InGaAl2S6 (Cm)
functional: GGA-PBEsol
cell length a: 15.69 Å
unit cell dimension b: 3.675 Å
lattice constant c: 7.069 Å
ρ_calc: 3.603 g cm⁻³
mean nearest-neighbor separation: 2.311 Å
interaxial angle β in the conventional cell: 102.9 °

Cu₃LiI₄ (P4̄3m, cubic)
functional: GGA-PBEsol
cell length a: 6.026 Å

half-Heusler lithium zinc phosphide
functional: GGA-PBE
cell length a: 5.749 Å
ρ_calc: 3.610 g cm⁻³
mean nearest-neighbor separation: 2.490 Å
average nearest-neighbor distance around P (CN = 8): 2.490 Å
observed: a = 5.78 Å (antifluorite type)

BaSi (barium monosilicide) (Cmcm, orthorhombic)
functional: GGA-PBEsol
cell length a: 4.975 Å
unit cell dimension b: 11.95 Å
lattice constant c: 4.089 Å
ρ_calc: 4.521 g cm⁻³
mean nearest-neighbor separation: 2.920 Å
shortest interatomic distance: 2.472 Å
observed: a = 5.028, b = 11.929, c = 4.131 Å (diffraction, on the paper's own axes), density = 4.433 g/cm³ (X-ray)